Compound  Space group  System  Method  Remark  Result  experiment
rock salt ZnO with Cd on 8.33% of the cation sites  -  stress-free, one quasi-random Zn44Cd4O48 cell  DFT (PBEsol)  not checked against measurements  cell length a 4.305 Å  -
melonite (nickel ditelluride)  -  -  DFT (PBEsol)  without dispersion, so weakly bound layers or chains may lie too far apart  cell length a 3.833 Å; c lattice constant 5.144 Å  a = 3.861, c = 5.297 Å (CdI2 type)
wurtzite GaN  -  (0001) film at 0% biaxial strain  r2SCAN meta-GGA  not checked against measurements  cell length a 3.184 Å; c-axis lattice constant 5.185 Å  -
polar orthorhombic Pca2_1 phase of ZrO₂ with 12.5% of its cations replaced by Al plane by plane in adjacent planes normal to its a axis and 3.12% of its O sites vacant for charge compensation  -  relaxed lattice, Zr₂₈Al₄O₆₂ simulation cell  DFT (PBEsol)  not checked against measurements; the polar phase is strongly distorted  cell length a 5.205 Å; cell length b 5.017 Å; c-axis lattice constant 5.062 Å  -
polar orthorhombic (Pca21) ZrO2 with Gd on 12.5% of the cation sites and compensating vacancies on 3.12% of the O sites  -  (001) film at 0% biaxial strain, one quasi-random Zr28Gd4O62 cell  r2SCAN+rVV10  not checked against measurements; a more distorted form of the stress-free polar phase is lower  cell length a 5.293 Å; cell length b 5.110 Å; c-axis lattice constant 5.168 Å  -
layered hexagonal Al₀.₆₇Sc₀.₃₃N doped with 16.7 cat% La, held flat  -  ε_xx = ε_yy = +3% referred to the wurtzite phase's (0001) plane, one SQS realization, Al₂₄Sc₁₆La₈N₄₈  r2SCAN meta-GGA  not checked against measurements  cell length a 3.526 Å; c-axis lattice constant 4.695 Å  -
ZrO₂:Fe (Pca2₁, 12.5% cation-site substitution, 3.12% of O sites vacant for charge balance)  -  zero stress, one Zr₂₈Fe₄O₆₂ special quasirandom structure (SQS)  HSE06 hybrid DFT  not checked against measurements; the polar phase is strongly distorted  cell length a 5.266 Å; cell length b 5.043 Å; c-axis lattice constant 5.081 Å  -
perovskite CaTiO3  -  (111) film at +2% biaxial strain, space group Pc, pseudocubic axes a ≤ b ≤ c  r2SCAN+rVV10  not checked against measurements  a-axis length 3.833 Å; unit-cell dimension b 3.833 Å; c lattice parameter 3.855 Å; volume per f.u. 56.60 Å³; mean angle subtended at a shared anion by adjacent octahedral cations 154.4 degrees; largest cell-angle deviation Δθ_max from 90° 1.6 degrees  -
CaZn₁₁  #141  -  r2SCAN meta-GGA  -  cell length a 10.510 Å; c lattice constant 6.725 Å  a = 10.699, c = 6.83 Å (quoted from Pearson's crystal database)
rock salt Al0.75Sc0.25N with Gd on 4.17% of the cation sites  -  stress-free, one quasi-random Al34Sc12Gd2N48 cell  r2SCAN+rVV10  not checked against measurements  cell length a 4.223 Å  -
fluorite-type niobium dihydride  #225  -  DFT (PBEsol)  -  cell length a 4.518 Å  a = 4.563 Å (fluorite type)
polar orthorhombic (Pca21) ZrO2 with Y on 6.25% of the cation sites, Ce on 3.12% of the cation sites and compensating vacancies on 1.56% of the O sites  -  stress-free, one quasi-random Zr29Y2CeO63 cell  DFT-LDA  -  cell length a 5.223 Å; cell length b 5.044 Å; c-axis lattice constant 5.071 Å  -